antifluorite Li2Te; PET-MAD-S 1.6 (machine-learned potential); V/N: 22.8 A^3/atom; vs expt.: volume 22.93 Å³/atom (diffraction)
ordered Ta0.5Nb0.5Co3 (space group Fm-3m); GGA-PBEsol; V/N: 11.5 A^3/atom
Na3BN2 (space group P21/c), biaxially strained by -0.8% in the (100) plane; r²SCAN; V/N: 13.4 A^3/atom; vs expt.: unstrained Na3BN2 (P21/c): volume 13.87 Å³/atom (diffraction)
Hg2Zn3SeTe4 (space group Imm2), +1.5% biaxial strain in the (001) plane; PET-OMat-S (machine-learned potential); V/N: 31.5 A^3/atom